First-principles data

r²SCAN run on ordered KC2N2I0.5Br0.5 (space group C2/m, monoclinic) finished: cell volume per atom = 24.3 Å3/atom
EAM (force field) run on CoNi3 (space group C2/m) finished: cell volume per atom = 11.0 Å3/atom
r²SCAN run on Li2V2Os2SnPb (space group P-4m2) finished: cell volume per atom = 15.1 Å3/atom
PET-OMat-S+D3(BJ) (machine-learned potential) run on MgHg2SSe2 (space group P1, triclinic) finished: cell volume per atom = 27.0 Å3/atom
r²SCAN run on MoSn2O6 (space group P42/mnm, tetragonal) finished: cell volume per atom = 11.9 Å3/atom
PET-OMAD-S (machine-learned potential) run on Sn6S5 (space group C2/m, monoclinic) finished: cell volume per atom = 23.5 Å3/atom
r²SCAN run on Y3Cu4Si3Ge (space group Imm2, orthorhombic) finished: cell volume per atom = 16.9 Å3/atom
MACE-MPA-0 (machine-learned potential) run on ZrCuGa (space group P-6m2) finished: cell volume per atom = 16.7 Å3/atom
SevenNet-0+D3(BJ) (machine-learned potential) run on LaOBiS2 (space group P4/nmm, tetragonal) finished: cell volume per atom = 22.4 Å3/atom
PBEsol run on ordered Mg0.4Cd0.4Hg0.2Te (space group Imm2, orthorhombic) finished: cell volume per atom = 33.9 Å3/atom
r²SCAN run on Zr4GeSi (space group P4/mcc) finished: cell volume per atom = 19.7 Å3/atom
r²SCAN run on TaNb2Ge2 (space group P4/mbm) finished: cell volume per atom = 16.6 Å3/atom
PET-OMAD-S (machine-learned potential) run on La6SbAs5 (space group C2/m, monoclinic) finished: cell volume per atom = 29.8 Å3/atom
HSE06 run on Mg2ZnO3 (space group Cmc21, orthorhombic) finished: cell volume per atom = 11.9 Å3/atom
r²SCAN run on ordered NbRhAs0.25P0.75 (space group Pm, monoclinic) finished: cell volume per atom = 14.5 Å3/atom
r2SCAN+D3(BJ) run on ScSbS3 (space group P21/m, monoclinic) finished: cell volume per atom = 23.1 Å3/atom
SevenNet-0 (machine-learned potential) run on Sr2CaTcO6 (space group I4/m) finished: cell volume per atom = 14.1 Å3/atom
PET-OMat-S (machine-learned potential) run on Ni2Al5 (space group C2/c, monoclinic) finished: cell volume per atom = 14.5 Å3/atom
PBEsol run on Ru12Al2Ga (space group I4/m) finished: cell volume per atom = 13.5 Å3/atom
HSE06 run on NaO (space group Immm, orthorhombic) finished: cell volume per atom = 13.1 Å3/atom [experimental value: NaO (P-62m): volume = 12.48 Å³/atom (diffraction)]
PBEsol run on ordered Ga0.5Al0.5As0.5Sb0.5 (space group R3m, rhombohedral) finished: cell volume per atom = 25.8 Å3/atom
MACE-MPA-0 (machine-learned potential) run on Sc3Zr3MnBiSb (space group P-6, hexagonal) finished: cell volume per atom = 22.5 Å3/atom
PBEsol run on Hf3Ir (space group Pm-3n, cubic) finished: cell volume per atom = 18.6 Å3/atom
r2SCAN+SOC run on TiMo2W3PtAl (space group P1, triclinic) finished: cell volume per atom = 15.5 Å3/atom
SevenNet-0 (machine-learned potential) run on TiAlO3 (space group Pnma, orthorhombic) finished: cell volume per atom = 9.2 Å3/atom
r²SCAN run on BaIrO3 (space group P63mc) finished: cell volume per atom = 14.9 Å3/atom [experimental value: BaIrO3 (Pm-3m): volume = 13.79 Å³/atom (diffraction)]
r²SCAN run on Mn6Fe3Co2Ni (space group Cm, monoclinic) finished: cell volume per atom = 10.1 Å3/atom
HSE06 run on GaScInN3 (space group Cc, monoclinic) finished: cell volume per atom = 13.7 Å3/atom
r²SCAN run on Sc4CuAu3Ga4 (space group Pm) finished: cell volume per atom = 17.9 Å3/atom
PBEsol run on CoNiCu3 (space group Imm2, orthorhombic) finished: cell volume per atom = 10.9 Å3/atom
PET-OMAD-S (machine-learned potential) run on Sc2PdAg (space group Fm-3m) finished: cell volume per atom = 18.3 Å3/atom
PBEsol run on Mg4Pd6BiSb (space group C2/m) finished: cell volume per atom = 16.8 Å3/atom